DFT results

| Formula | Symmetry | System | experimental value | Method | Remark | Result |
|---|---|---|---|---|---|---|
| orthorhombic Tl6VNbO8 | Amm2, No. 38 | - | - | WC | doubtful: it includes the strain energy of another functional's geometry | formation enthalpy -1.46 eV/atom |
| chalcopyrite cadmium tin diarsenide | - | - | - | DFT (PBEsol) | - | bulk modulus K 55 GPa |
| rhombohedral Ba2F3Cl | R3m, No. 160 | - | - | DFT (PBEsol) | - | conduction-band effective mass 0.49 mₑ |
| rhombohedral ZrTi2Nb2N5 | R3m, No. 160 | -3.6% uniaxial strain along [0001] | - | r2SCAN meta-GGA | doubtful: the k-mesh, or the interpolation on it, may be too coarse | electronic density of states near the Fermi level (within about 0.2 eV) 0.414 states/eV per atom |
| trigonal Cd3ZnSe2Te2 | P3m1, No. 156 | - | - | DFT (PBE) | doubtful: the gap is so narrow that the bands may be inverted | conduction-band effective mass 0.05 mₑ |
| PtNi3GeSi3 | Pm | +1.2% biaxial strain in the (001) plane | - | MACE-MPA-0 (machine-learned potential) | - | volume 13.4 Å^3/atom |
| orthorhombic TiVO4 | Pmn21, No. 31 | +1% biaxial strain in the (001) plane | - | PBE+U | - | calculated band-gap energy 1.25 eV |
| hcp thulium | - | +1.5% biaxial strain in the (0001) plane | unstrained Tm (P63/mmc): band gap 0 eV (a metal, no gap) | DFT (PBE) | - | calculated band-gap energy 0.00 eV |
| hexagonal Ge3Si3N8 | P-6, No. 174 | -0.75% biaxial strain in the (0001) plane | - | HSE06@PBE | - | calculated min. direct gap 4.657 eV |
| monoclinic W5Mo2 | C2/m, No. 12 | -2.4% biaxial strain in the (010) plane | - | MACE-MPA-0 (machine-learned potential) | - | volume 15.5 Å^3/atom |
| monoclinic CoRuNi2 | C2/m, No. 12 | - | - | r2SCAN meta-GGA | - | electronic density of states near the Fermi level (within about 0.2 eV) 1.100 states/eV per atom; mean magnitude of the group velocity on the Fermi surface 2.983 10⁵ m/s; spin polarisation of the electronic states near the Fermi level -39.38 %; maximum local spin moment 1.928 μ_B |
| trigonal InGa3TeSe3 | P3m1, No. 156 | - | - | PET-OMAD-S+D3(BJ) (machine-learned potential) | - | C44 12.80 GPa; ν_VRH 0.268 |
| rock-salt SrSe | Fm-3m | +1% biaxial strain in the (001) plane | unstrained SrSe (Fm-3m): volume 30.23 Å³/atom (diffraction) | DFT (PBEsol) | - | volume 30.2 Å^3/atom |
| orthorhombic Co3Au3Sn2 | Amm2, No. 38 | - | - | WC | - | magnetic moment per atom 0.52 μB per atom |
| SnBrI | P3m1 | - | - | rev-vdW-DF2 | - | arithmetic mean of the Voigt and Reuss shear moduli 7.52 GPa; aggregate Young's modulus Y (VRH) 19.38 GPa; C11 30.73 GPa; C12 9.97 GPa; C13 10.14 GPa |
| monoclinic Cu4In3ScO8 | P2/m, No. 10 | on the lattice of Cu4In3GaO8 | - | HSE06 hybrid DFT | - | calculated min. direct gap 2.246 eV |
| MgCdIn4O8 | F-43m | -2% uniaxial strain along [110] | - | SevenNet-0 (machine-learned potential) | - | volume 13.8 Å^3/atom |
| rhombohedral SrHfP2 | R-3m, No. 166 | at 2 GPa | - | SevenNet-l3i5 (machine-learned potential) | - | softest optical mode frequency at q = 0 (negative if unstable) 84.03 cm^-1 |
| SnPbSe2 | R-3m | - | - | MACE-MPA-0 (machine-learned potential) | - | formation enthalpy -0.50 eV/atom |
| orthorhombic Ga2Al2AsP3 | Fmm2, No. 42 | -1% uniaxial strain along [010] | - | rSCAN | - | calculated band-gap energy 1.69 eV |
| orthorhombic platinum digermanide | Pnnm, No. 58 | +1% biaxial strain in the (100) plane, other dimensions held | - | DFT (PBE) | - | electronic density of states near the Fermi level (within about 0.2 eV) 0.381 states/eV per atom; energy difference ΔE with respect to the unstrained lattice 2.584 meV/atom; mean in-plane stress (negative in compression) 2.284 GPa |
| monoclinic PdPtGe | Pm, No. 6 | - | - | PET-OMAD-S (machine-learned potential) | - | formation enthalpy -0.49 eV/atom |
| rock-salt lanthanum mononitride | - | - | formation enthalpy -299.4 kJ/mol (298 K) | r2SCAN meta-GGA | doubtful: it includes the strain energy of another functional's geometry | formation enthalpy -1.59 eV/atom |
| trigonal InBNSb | P3m1, No. 156 | +2.4% biaxial strain in the (0001) plane, other dimensions held | - | r2SCAN meta-GGA | - | softest optical mode frequency at q = 0 (negative if unstable) 64.84 cm^-1 |